PBEsol run on GdCl3 (#176), uniaxial strain ε = +1% along [0001] finished: V/N = 23 Å³ per atom; vs observed: unstrained GdCl3 (P63/m): volume = 24.09 Å³/atom (diffraction)
PBEsol run on AlCNi3 (#221), -1.5% (001) biaxial strain finished: V/N = 10 Å³ per atom
PBEsol run on M'-LuTaO4, uniaxial strain ε = +0.5% along [010] finished: V/N = 12 Å³ per atom; vs observed: unstrained LuTaO4 (P2/c): volume = 11.92 Å³/atom (diffraction)
PET-OMat-S (machine-learned potential) run on Ru2PtNi (P2/m), at 5 GPa finished: V/N = 13 Å³ per atom
MACE-MPA-0 (machine-learned potential) run on TiNbAl2 (#47) finished: V/N = 16 Å³ per atom
rSCAN run on FeSi-type CoSi finished: V/N = 11 Å³ per atom
r²SCAN run on ordered Hf0.5Zr0.5Ta0.5Nb0.5O4 (#35) finished: V/N = 12 Å³ per atom
r²SCAN run on ordered Zn3P0.5As1.5 (#166) finished: V/N = 20 Å³ per atom